{"formula": "trigonal Mg₆SeS₂Te₃", "sg": "P31m, no. 157", "xc": "HSE", "theoretical band gap Eg [eV]": 2.45}
{"formula": "Ca2In", "sg": "I4/mmm", "xc": "r²SCAN", "remark": "doubtful", "DOS within ~0.2 eV of EF [states/eV per atom]": 0.611, "ΔE relative to P6̄2m [meV atom⁻¹]": 48.19}
{"formula": "orthorhombic MnCoGe", "case": "+1.12% shear strain between [100] and [001]", "xc": "PBEsol+DMFT", "largest lasting magnetic moment of any d shell in the paramagnetic regime [μB]": 2.975, "largest instantaneous d-shell moment m_inst [μB]": 3.259}
{"formula": "tetragonal K₂TaAlO₆", "sg": "P4/mmm, no. 123", "case": "P4/mmm order with 33% unlike pairs", "xc": "TM", "theoretical band gap Eg [eV]": 0.00}
{"formula": "tetragonal LiBiOSe", "sg": "P4/nmm, no. 129", "xc": "r²SCAN+rVV10", "remark": "doubtful: it includes the strain energy of another functional's geometry", "formation energy [eV per atom]": -1.24}
{"formula": "Na2Se5", "sg": "C2/m", "case": "+2.25% shear strain between [001] and [010]", "xc": "G0W0+BSE", "median optical transition energy E_med [eV]": 3.407}
{"formula": "rhombohedral Ca₂Zn₃S₃Te₂", "sg": "R3m, no. 160", "xc": "r²SCAN", "formation energy [eV per atom]": -1.21}
{"formula": "hexagonal H₄NiNBr₃", "sg": "P6₃, no. 173", "xc": "GGA-PBEsol", "net spin moment [μB/atom]": 0.22}
{"formula": "Cu2MnSnS4", "sg": "Fmm2", "xc": "HISS", "net spin moment [μB/atom]": 0.00, "experimental value": "Cu2MnSnS4 (I-42m): saturation moment per atom 0.5875 μB (in a saturating field, 1.4 K, vibrating-sample magnetometry)"}
{"formula": "rhombohedral Al₇P₂BiSb₄", "sg": "R3m, no. 160", "xc": "PET-OMat-S (machine-learned potential)", "volume per atom [Å3/atom]": 27.8}
{"formula": "V2TiReS8", "sg": "Pmm2", "xc": "r²SCAN", "net spin moment [μB/atom]": 0.10}
{"formula": "B2PSb", "sg": "P3m1", "xc": "r²SCAN-L", "theoretical smallest valence-to-conduction band gap at the same k-point [eV]": 0.673}
{"formula": "hexagonal Al", "sg": "P6/mmm, no. 191", "xc": "HSE", "DOS within ~0.2 eV of EF [states/eV per atom]": 0.439}
{"formula": "trigonal MnFe₂Co₄Pd₂", "sg": "P3m1, no. 156", "xc": "PET-OMat-S (machine-learned potential)", "volume per atom [Å3/atom]": 12.4}
{"formula": "Sc6AlGaO", "sg": "P4/nmm", "xc": "SCAN", "DOS within ~0.4 eV of EF [states/eV per atom]": 0.963}
{"formula": "monoclinic Bi₂WO₆", "sg": "C2/m, no. 12", "case": "-1.5% uniaxial strain along [010]", "xc": "B1WC", "theoretical band gap Eg [eV]": 3.10}
{"formula": "orthorhombic V₃GeC", "sg": "Cmcm, no. 63", "xc": "GGA-PBEsol", "volume per atom [Å3/atom]": 11.7}
{"formula": "SrMg2Bi2O8", "sg": "R-3", "xc": "HSE", "theoretical smallest valence-to-conduction band gap at the same k-point [eV]": 2.534}
{"formula": "Mg2MnIBr5", "sg": "Cm", "case": "spins ferromagnetic", "xc": "vdW-DF2", "net spin moment [μB/atom]": 0.56}
{"formula": "orthorhombic W₂RuCo₅", "sg": "Amm2, no. 38", "case": "+3% uniaxial strain along [010]", "xc": "r²SCAN", "volume per atom [Å3/atom]": 11.9}
{"formula": "rock salt TiC", "case": "+1% uniaxial strain along [110]", "xc": "GGA-PBEsol", "DOS within ~0.2 eV of EF [states/eV per atom]": 0.151, "Fermi-surface average of vF [10⁵ m/s]": 5.502, "energy relative to the unstrained structure [meV atom⁻¹]": 1.287, "uniaxial stress (tension positive) [GPa]": 4.284}
{"formula": "C16H4F6P2Se2", "sg": "P-1", "case": "at 6 GPa", "xc": "rVV10", "average electron effective mass [m_0]": 2.49}
{"formula": "RaBi2O6", "sg": "P-31m", "xc": "r²SCANh", "theoretical smallest valence-to-conduction band gap at the same k-point [eV]": 2.606}
{"formula": "SiO2", "sg": "P6222", "case": "+0.8% uniaxial strain along [0001]", "xc": "GLLB-SC", "theoretical smallest valence-to-conduction band gap at the same k-point [eV]": 9.935, "experimental value": "unstrained SiO2 (P42/mnm): optical gap 8.75 eV (single crystal, 290 K, optical absorption threshold)"}